Computed values

According to BEEF-vdW, B20 CoSi has an E_form of -0.5 eV/atom. In the lab, it shows a formation enthalpy of -100.4 kJ/mol (298 K).
According to r2SCAN+D3, Cl4 Te1 (C2/c, monoclinic) has a mean atomic volume of 30 Å³/atom. Experiment gives Cl4 Te1 (C2/c) a volume of 29.59 Å³/atom (173 K, diffraction).
At the G0W0@r2SCAN level, defect chalcopyrite HgGa2Se4 (I-4, tetragonal) (using the r2SCAN-rVV10 relaxed structure) shows a calculated minimum vertical gap between the valence and conduction bands of 2.13 eV. When it is measured, the smallest direct gap is 1.95 eV (thiogallate, 300 K, optical).
According to AM05, Al1 Sb1 has a sound velocity, longitudinal of 4.69 km s⁻¹, a v_T of 2.66 km s⁻¹ and a Θ_D of 284 K. Experiment gives Al1 Sb1 (F-43m) a longitudinal speed of sound of 4.91 km/s, a transverse speed of sound of 2.84 km/s and a Debye temperature of 292 K (referred to 0 K).